Simulation summary

formula & space group & case & functional & remark & result & measured \\
\hline
ordered Hf$_{0.5}$Ti$_{0.5}$Si$_{2}$ & C2/m & (0 0 1)-oriented surface, 21.7 Å film & DFT (r2SCAN) & doubtful: it includes the strain energy of another functional's geometry & specific surface energy 1.58 J/m2 & - \\
cubic K$_{2}$Sn$_{2}$O$_{3}$ & - & neutral O-site vacancy (V$_{O}$), 28-atom cell & DFT-PBEsol & - & computed largest spacing between adjacent energy levels near the Fermi level 0.519 eV; computed gap between the highest occupied and lowest unoccupied levels 0.519 eV & - \\
ordered PbS$_{0.8}$Te$_{0.2}$ & I4/m & (1 1 0)-oriented surface, 20.1 Å film & DFT-PBE & - & E$_{vac}$ − E$_{CBM}$ 3.64 eV & - \\
KIn3 & Fm-3m & (110) surface, 5.4 Å film & DFT-PBEsol & doubtful & mean density of states in a window of roughly ±0.2 eV centred on E$_{F}$ 0.452 states/eV per atom & - \\
perovskite NaSbO$_{3}$ & Pnma & (1 0 0)-oriented surface, 8.2 Å film & DFT-PBEsol & - & VBM depth below vacuum 6.26 eV & - \\
BiSbSe2Te & R3m & sheet, 2 layers & SCAN & - & VBM depth below vacuum 5.49 eV & - \\
NbC & I4/mmm & neutral B interstitial defect (B$_{i}$), under +1.6% of biaxial strain in the (001) plane, 32-atom cell, C-rich & rSCAN & doubtful: it includes the strain energy of another functional's geometry & ΔE$_{f}$ 3.17 eV & - \\
Mg3Zn2O5 & Immm & As substituting for O (site 1 of 3), 20% As & WC & - & computed gap between the highest occupied and lowest unoccupied levels 0.000 eV & - \\
ordered ScGa$_{0.5}$Al$_{0.5}$O$_{3}$ & R3 & substitutional Hf on the Sc site (Hf$_{Sc}$) (site 1 of 2), 1 in 8 & DFT (r2SCAN) & doubtful: the moment doesn't fit the electron count, so bands are partly filled on this k-mesh & net magnetic moment of the simulation cell (spin only) 0.692 μ_B; maximum local spin moment 0.079 μ_B & - \\
Al2PAs & P3m1 & (11-20) surface, 7.9 Å film & vdW-DF-C09 & - & E$_{vac}$ − E$_{CBM}$ 3.77 eV & - \\
ordered AlAs$_{0.25}$P$_{0.75}$ & P-43m & neutral As-on-P antisite defect (As$_{P}$), 32-atom cell & DFT-PBEsol & - & computed gap between the highest occupied and lowest unoccupied levels 1.139 eV & - \\
SnGeS$_{3}$ & P2$_{1}$/c & - & DFT (r2SCAN) & - & computed band gap 1.55 eV & band gap 2.23 eV \\